Calculated properties

Crystal, Space group, System, Theory, Result, measured
NbPt2, "Immm, #71", -, DFT-r2SCAN, V/N 15.8 Å3/atom, volume 15.60 Å³/atom (diffraction)
cubic barium difluoride, "Fm-3m, #225", -, DFT-HSE06, calculated electronic band gap 8.74 eV, band gap 10.5 eV
Co2AlSi2, "P-3m1, #164", +1.5% equibiaxial strain in (10-10), DFT-r2SCAN, DOS near E_F (about ±0.2 eV) 0.286 states/eV per atom; strain-induced change in total energy 7.228 meV per atom; mean in-plane stress (negative in compression) 6.227 GPa, -
Rb2LiYF6, "Fm-3m, #225", -, DD-RSH-CAM, calculated min. direct gap 13.21 eV, -